{"compound": "type-I clathrate Ba4Cu3Ge20", "method": "vdW-DF2", "E_form [eV atom⁻¹]": -0.27}
{"compound": "C40 TaSi2", "space_group": "P6422", "method": "r2SCANh", "E_form [eV atom⁻¹]": -0.50, "experimental value": "formation enthalpy = -119.3 kJ/mol (298 K)"}
{"compound": "ScSI", "space_group": "Pmmn, #59", "method": "BLYP", "remark": "it relaxed far from the starting structure", "E_form [eV atom⁻¹]": -1.74}
{"compound": "Pd3Si", "space_group": "Pnma, #62", "method": "r2SCAN+rVV10", "E_form [eV atom⁻¹]": -0.61, "experimental value": "formation enthalpy = -252.3 kJ/mol"}
{"compound": "zinc-blende GaAs", "space_group": "F-43m", "method": "PBE", "E_form [eV atom⁻¹]": -0.35, "experimental value": "formation enthalpy = -74.1 kJ/mol (zincblende, 298.15 K)"}
{"compound": "monoclinic ZrO2", "space_group": "P21/c", "method": "r2SCANh", "E_form [eV atom⁻¹]": -3.78, "experimental value": "formation enthalpy = -1097.5 kJ/mol (baddeleyite, 298 K)"}
{"compound": "L12 TaRh3", "space_group": "Pm-3m", "method": "RPBE", "E_form [eV atom⁻¹]": -0.60}
{"compound": "D03 Fe3Ga", "space_group": "Fm-3m", "method": "RPBE", "E_form [eV atom⁻¹]": -0.08}
{"compound": "CrBr3", "space_group": "R-3", "method": "vdW-DF3-opt2", "E_form [eV atom⁻¹]": -0.79, "experimental value": "formation enthalpy = -433 kJ/mol (298 K)"}
{"compound": "rutile-type FeF2", "method": "PBE", "E_form [eV atom⁻¹]": -1.90, "experimental value": "formation enthalpy = -706 kJ/mol (TiO2 type)"}
{"compound": "Bi2CdS4", "space_group": "C2/m, #12", "method": "BEEF-vdW", "E_form [eV atom⁻¹]": -0.46}
{"compound": "AgPd(IO3)3", "space_group": "P-1, #2", "method": "vdW-DF3-opt2", "E_form [eV atom⁻¹]": -0.40}
{"compound": "BaEr2ZnO5", "space_group": "Pnma", "method": "RPBE", "E_form [eV atom⁻¹]": -2.71}
{"compound": "K3B6O10Cl", "space_group": "R3m, #160", "method": "LAK", "E_form [eV atom⁻¹]": -2.55}
{"compound": "Lu5Ge3", "space_group": "P63/mcm, #193", "method": "PBE", "E_form [eV atom⁻¹]": -0.77, "experimental value": "formation enthalpy = -744.8 kJ/mol (298.15 K)"}
{"compound": "half-Heusler HfNiSn", "space_group": "F-43m", "method": "r²SCAN", "E_form [eV atom⁻¹]": -0.68}
{"compound": "Magnéli phase V4O7", "method": "RPBE", "E_form [eV atom⁻¹]": -2.18, "experimental value": "formation enthalpy = -635 kcal/mol (298 K)"}
{"compound": "tetragonal CeC2", "space_group": "I4/mmm, #139", "method": "vdW-DF2", "E_form [eV atom⁻¹]": -0.40, "experimental value": "formation enthalpy = -97.1 kJ/mol (tetragonal, 298 K)"}
{"compound": "cubic Laves phase ScIr2", "method": "AM05", "E_form [eV atom⁻¹]": -0.70, "experimental value": "formation enthalpy = -199 kJ/mol (by direct synthesis calorimetry)"}
{"compound": "σ-Ta2Al", "space_group": "P42/mnm", "method": "PET-OMat (a learned potential that was trained on PBE), at its own relaxed structure and not DFT's", "E_form [eV atom⁻¹]": -0.24, "experimental value": "formation enthalpy = -34.2 kJ/mol (298 K, Knudsen effusion mass spectrometry)"}
{"compound": "paraelectric SbSI", "space_group": "Pnma", "method": "PBE", "E_form [eV atom⁻¹]": -0.32, "experimental value": "SbSI (phase not stated): formation enthalpy = -25.4 kcal/mol (vapour pressure measurement)"}
{"compound": "SnF4", "space_group": "I4/mmm", "method": "rVV10", "E_form [eV atom⁻¹]": -2.46, "experimental value": "formation enthalpy = -1188 kJ/mol (298.15 K)"}
{"compound": "BaY2ZnO5", "space_group": "Pnma", "method": "HSE06+D3", "E_form [eV atom⁻¹]": -3.12}
{"compound": "thio-LISICON Li4GeS4", "method": "HSE06", "E_form [eV atom⁻¹]": -1.17}
{"compound": "YRh2", "space_group": "Fd-3m", "method": "vdW-DF-cx", "E_form [eV atom⁻¹]": -0.74, "experimental value": "formation enthalpy = -196 kJ/mol (by direct-synthesis calorimetry)"}
{"compound": "zinc-blende InP", "space_group": "F-43m", "method": "BEEF-vdW", "E_form [eV atom⁻¹]": -0.23, "experimental value": "formation enthalpy = -0.46 eV/atom (298 K)"}
{"compound": "L12 PdAu3", "space_group": "Pm-3m, #221", "method": "RPBE", "E_form [eV atom⁻¹]": -0.07, "experimental value": "PdAu3 (alloy, Fm-3m): formation enthalpy = -32 kJ/mol (298 K, direct reaction calorimetry)"}
{"compound": "Bi3O4Cl", "space_group": "C2/c, #15", "method": "MS2", "E_form [eV atom⁻¹]": -1.24}
{"compound": "LuNiC2", "space_group": "Amm2, #38", "method": "vdW-DF2", "E_form [eV atom⁻¹]": -0.26}
{"compound": "β-SrCN2", "space_group": "R-3m", "method": "r²SCAN", "E_form [eV atom⁻¹]": -0.99, "experimental value": "SrCN2 (phase not stated): formation enthalpy = -72.5 kcal/mol (298 K)"}
{"compound": "cubic perovskite KMnF3", "method": "PBE+U", "E_form [eV atom⁻¹]": -3.06}
{"compound": "C15 ZrMo2", "method": "vdW-DF3-opt2", "E_form [eV atom⁻¹]": -0.13, "experimental value": "formation enthalpy = -17.4 kJ/mol, or -0.06011 eV/atom (powder, high-temperature direct synthesis calorimetry)"}